First-principles data

[rigid-ion Morse (force field)] tetragonal SrSnO3 (I4/mcm), at 2.5 GPa: volume = 13.2 Å^3/atom [observed: SrSnO3 (Pnma) at ambient pressure: volume 13.07 Å³/atom (diffraction)]
[r²SCAN] RhAl (P3m1, No. 156): volume = 14.4 Å^3/atom
[CHGNet 0.3.0 (machine-learned potential)] diamond-cubic Ge: volume = 23.9 Å^3/atom [observed: volume 22.63 Å³/atom (298 K, diffraction)]
[PET-OMat-S (machine-learned potential)] ordered Hf0.25Zr0.75O2 (I-42m, No. 121): volume = 11.5 Å^3/atom
[LDA] Zn2PBr (R3m), -1% biaxial strain in the (0001) plane: volume = 21.6 Å^3/atom
[r²SCAN] ordered Sn0.25Si0.75C (P-43m, No. 215), uniaxial strain ∥ [111]: -1.6%: volume = 11.4 Å^3/atom
[LDA] Cd3Ga2O5Cl2 (I4/mmm, No. 139): volume = 13.2 Å^3/atom
[PET-OMat-S (machine-learned potential)] YGaAlN3 (Imm2, No. 44): volume = 11.2 Å^3/atom